DFT results

Calculations on Rb2RuI6 (Fm-3m) with DFT-r2SCAN yield a formation energy from the elements of -0.99 eV per atom. With r2SCAN+SOC, we obtain for the tetragonal Ru3Nb5 (110) surface (No. 123) (11.2 Å thick) a workfunction of 4.27 eV. Calculations on a slab cut parallel to the (100) plane of AlZr2Si2 (~8 Å thick, indexed on the ordered crystal's axes, outermost Al replaced by In) with DFT-PBEsol yield a workfunction of 4.25 eV. Calculations on neutral Al_{In} (site 1 of 5) in triclinic AlIn5PSb5 (No. 1) (36-atom cell, chemical potentials of the pure elements) with DFT-r2SCAN (remark: doubtful: it includes the strain energy of another functional's geometry) yield an E_f of -0.24 eV. With DFT-r2SCAN, we obtain for In7Sn2 (P-31m) (remark: doubtful) a DOS near EF (about ±0.4 eV) of 0.451 states/eV per atom. With PBEsol+DMFT, we obtain for hexagonal NiZr6Ge2 (No. 189) a max. long-lived d moment (PM state) of 0.045 Bohr magnetons, a largest equal-time local magnetic moment of any d shell of 1.073 Bohr magnetons and a ratio of the quasiparticle effective mass to the band mass of 1.017. With optB88-vdW, we obtain for monoclinic Sn2GaIn6 (No. 12) a calculated energy gap of 0.00 eV. With DFT-r2SCAN, we obtain for the monoclinic KGeF2Cl (010) surface (No. 11) (8.8 Å thick) an ionisation energy of 6.33 eV. Calculations on a (001) film of NiCuTe (about 12 Å thick (on the ordered crystal's own axes)) with MS-PBEl yield a DOS near EF (about ±0.2 eV) of 0.577 states/eV per atom. Calculations on monoclinic Nb2Ta4C5 (No. 12) with PET-OMat-S (machine-learned potential) yield a polycrystalline shear modulus in the Voigt-Reuss-Hill approximation of 150.4 GPa, a Young's modulus (Voigt–Reuss–Hill average) of 376.6 GPa, a Poisson's ratio (Voigt–Reuss–Hill average) of 0.252, a vL (polycrystal) of 6.155 km s⁻¹, a S-wave velocity of the polycrystalline material of 3.545 km s⁻¹ and a Debye temperature ΘD from the average sound velocity of 508.7 K. Calculations on the (11-20) surface of KSrSb (P63/mmc) (11.5 Å film) with HISS yield a calculated energy gap of 0.78 eV. With vdW-DF-cx, we obtain for neutral Ge_{Se} (site 1 of 3) in monoclinic SnGe7Se3Te5 (No. 6) (32-atom cell, chemical potentials of the pure elements) (remark: doubtful: it includes the strain energy of another functional's geometry) an E_f of 1.63 eV. With DFT-PBEsol, we obtain for the (001) surface of Hf2O (Pnnm) (7.9 Å film) a workfunction of 3.37 eV. With DFT-HSE06, we obtain for the tetragonal NbTi2Sb (110) surface (No. 123) (4.9 Å thick) (remark: doubtful: it includes the strain energy of another functional's geometry) an E_surf of 1.44 J/m2. Calculations on the orthorhombic V3Ti (001) surface (No. 63) (10.5 Å thick) with DFT-PBEsol yield an E_surf of 2.36 J/m2. Calculations on Al_{Ge} (site 1 of 11) in monoclinic SnGe11 (No. 6) (1 out of 44) with DFT-PBEsol yield a DOS near EF (about ±0.4 eV) of 0.114 states/eV per atom. Calculations on the (010) surface of Sc6Se2S3 (C2/m) (11.0 Å film) with PET-MAD-S 1.6 (machine-learned potential) yield an E_surf of 1.08 J/m2. Calculations on C15 NbCr2 (Fd-3m) with DFT-PBEsol yield a volume per atom of 13.5 Å^3/atom. Experimentally, it has a volume of 14.13 Å³/atom (diffraction). With DFT-HSE06, we obtain for the rhombohedral Hg3MgSeTe3 (11-20) surface (No. 160) (11.3 Å thick) a calculated direct band gap of 1.314 eV. With DFT (LDA), we obtain for tetragonal ZnTl2MgF6 (No. 123) a calculated max. energy gap near EF of 3.634 eV and a calculated electronic gap between occupied and empty levels of 3.634 eV. With AM05, we obtain for the rhombohedral Sn4Ni2Pd (10-11) surface (No. 166) (10.6 Å thick) a workfunction of 4.20 eV. With evGW@r2SCAN, we obtain for neutral V_{Se} (next to 1 Cd and 3 Hg) in monoclinic Hg2Cd3Se2Te3 (No. 8) (30 atoms/cell) a calculated max. energy gap near EF of 1.396 eV and a calculated electronic gap between occupied and empty levels of 1.396 eV. With r2SCAN+rVV10, we obtain for trigonal Mo3TaSe6Te2 (No. 156) a DOS near EF (about ±0.4 eV) of 0.202 states/eV per atom, a spin polarisation near the Fermi level of -4.23 % and a maximum spin magnetic moment on a single atom of 0.378 Bohr magnetons. With DFT-HSE06, we obtain for the (110) surface of RuPtNi2 (P4/mmm) (9.3 Å film) a workfunction of 4.93 eV. With DFT-HSE06, we obtain for Pb_{Ru} in B2 AlRu (1 out of 16) a substitutional energy of 1.30 eV. With HSE12+SOC, we obtain for the orthorhombic PdCsCl3 (010) surface (No. 72) (13.6 Å thick) an ionisation energy of 7.10 eV. Calculations on the monoclinic Al2PdPt8 (001) surface (No. 12) (17.8 Å thick) with DFT-HSE06 yield a DOS near EF (about ±0.2 eV) of 0.529 states/eV per atom. With DFT-PBEsol, we obtain for the monoclinic Y6N5F (010) surface (No. 12) (10.3 Å thick) a DOS near EF (about ±0.2 eV) of 0.267 states/eV per atom. Calculations on a 2D form of rhombohedral PdPt3S8 (No. 166) (1 ML) with rev-vdW-DF2 yield an ionisation energy of 6.52 eV. With DFT-PBEsol, we obtain for neutral Pt_{Al} in tetragonal Al2PtRu (No. 123) (32 atoms/cell) a DOS near EF (about ±0.4 eV) of 0.250 states/eV per atom. Calculations on B_{Si} in monoclinic HgCu2SiS2Se2 (No. 5) (1 out of 4) with r2SCAN+D3(BJ)-ATM yield a substitutional energy of 1.17 eV. With WC, we obtain for orthorhombic SrBa3Se3Te (No. 47) (remark: doubtful: it includes the strain energy of another functional's geometry) an energy relative to the composition-weighted average of Ba4Se3Te and Sr4Se3Te in their Pmmm forms of 11.74 meV/atom.